First-principles data

| formula | symmetry | system | functional | remark | result | measured |
|---|---|---|---|---|---|---|
| intermetallic CaLa₂Zn | Immm | (001) surface plane, 6.1 Å film | r2SCAN meta-GGA | - | calculated bandgap 0.00 eV | - |
| AsOF | Pna2₁ | neutral missing oxygen atom, 24-atom cell, from the pure elements | r2SCAN+D3(BJ) | - | ΔEf 3.24 eV | - |
| intermetallic Ag₅Al₃ | C2/m | neutral missing silver atom (site 3 of 3), 24-atom cell | mBEEF | - | electronic density of states near the Fermi level (within about 0.4 eV) 0.260 states/eV per atom | - |
| CaMgCo3O8 | Cm | - | N12 | - | calculated bandgap 0.00 eV | - |
| niobium titanium carbide (Nb₂TiC₃) | C2/m | nitrogen at the carbon position (site 1 of 2), 1 in 18 | r2SCAN meta-GGA | - | substitution energy E_sub -1.38 eV | - |
| intermetallic TaCuGa₂ | P4/mmm | molybdenum at the tantalum position, 1 in 8 | r2SCAN meta-GGA | - | electronic density of states near the Fermi level (within about 0.4 eV) 0.253 states/eV per atom | - |
| tetradymite-type Bi₂Te₂Se | - | sodium at the bismuth position, 1 in 14 | r2SCAN+rVV10 | - | a-axis length 4.289 Å; c-axis length 30.41 Å; average nearest-neighbor distance at the 6-coordinate dopant site 3.087 Å; volume change per atom -2.081 % | - |
| Hf4C3O | Cmmm | neutral C vacancy (site 1 of 2), 32-atom cell | r2SCAN meta-GGA | - | mean radial displacement of the defect's first coordination shell (positive outward) 0.079 Å; greatest distance moved by any host atom 0.080 Å | - |
| SrSnS3 | Cmcm | Te substituting for S (5-fold site), 1 in 18 | HSE06 hybrid DFT | - | a-axis length 3.848 Å; cell parameter along the b axis 12.81 Å; c-axis length 9.554 Å; average nearest-neighbor distance at the 2-coordinate dopant site 2.850 Å; volume change per atom 2.654 % | - |
| Hg2Zn3S2Te3 | Imm2 | (010) surface, 8.5 Å film | r2SCAN meta-GGA | - | calculated bandgap 0.89 eV | - |
| lanthanum bismuth telluride (La₃Bi₂Te) | Immm | neutral interstitial tellurium, 30-atom cell | HSE06 hybrid DFT | - | electronic density of states near the Fermi level (within about 0.4 eV) 0.269 states/eV per atom | - |
| NiAs-type SnCu | - | - | HSEsol | - | calculated bandgap 0.00 eV | - |
| MgCo2AsP | Fmm2 | - | MACE-MPA-0 (machine-learned potential) | - | Debye temperature derived from elastic moduli 290.5 K | - |
| MgIn₂SiN₄ | I4̄2m | - | SevenNet-l3i5 (machine-learned potential) | - | V/N 13.3 Å^3/atom | - |
| SnTeS₄ | - | neutral missing tin atom in a sheet, 36-atom cell | HISS+SOC | doubtful | valence band maximum below the vacuum level 6.89 eV | - |
| CeRuSiH | P4/nmm | - | HSE06 hybrid DFT | - | electronic density of states near the Fermi level (within about 0.4 eV) 0.274 states/eV per atom; spin polarization around the Fermi energy 16.81 %; maximum site-projected spin moment 0.895 μ_B | ordered moment 1.68 μB (for Ce, 1.5 K, neutron powder diffraction) |
| half-Heusler YbPtSb | - | - | HSE06 hybrid DFT | - | electronic density of states near the Fermi level (within about 0.4 eV) 1.355 states/eV per atom | - |
| Pb4O2SBr2 | C2/m | (010) surface, 8.1 Å film | r2SCAN+rVV10 | - | EA 2.94 eV | - |
| GaAl₂B₂As₅ | R3m | (112̄0) surface plane, 7.5 Å film | DFT (PBEsol) | - | EA 4.38 eV | - |
| strontium calcium zinc silicide (SrCa₂Zn₂Si₂) | R3̄m | neutral antisite strontium on the calcium sublattice, 28-atom cell, from the pure elements | DFT (PBEsol) | - | ΔEf 0.02 eV | - |
| intermetallic ScTi₂Ga₄ | I4/mmm | neutral antisite scandium on the gallium sublattice, 28-atom cell | HSE06 hybrid DFT | - | electronic density of states near the Fermi level (within about 0.4 eV) 0.548 states/eV per atom | - |
| ordered Al₀.₃₇₅In₀.₁₂₅Ga₀.₅P₀.₇₅Sb₀.₂₅ | Pm | - | HSE06 hybrid DFT | - | calculated bandgap 0.61 eV | - |
| scandium bismuth telluride (Sc₂BiTe) | R3̄m | (112̄0) surface plane, 4.2 Å film | BEEF-vdW | - | electronic density of states near the Fermi level (within about 0.2 eV) 1.054 states/eV per atom | - |
| intermetallic MoPt₂ | - | (001) thin film, about 12 Å thick | PBEsol+SOC | - | calculated bandgap 0.00 eV | - |